Relaxed structures from a DFT study of CdTe (F-43m) with I on 6.25% of the Te sites (9.0×10²⁰ cm⁻³); periodic array of neutral dopants, at the undoped r2SCAN+rVV10 lattice

They can include metastable forms, forms that only their symmetry keeps from distorting, and reference structures, such as a clean host or a free molecule. Many lattices were held, and may come from another functional.

A doped cell (Cd16Te15I), relaxed in r2SCAN on the undoped crystal's lattice:
{"group": "I-43m", "cell": {"a": 13.034}, "sites": [["Cd", "8c", 0.1346, 0.1346, 0.8654], ["Cd", "24g", 0.123, 0.3751, 0.6249], ["I", "2a", 0, 0, 0], ["Te", "6b", 0, 0, 0.5], ["Te", "24g", 0.0027, 0.2504, 0.2504]]}
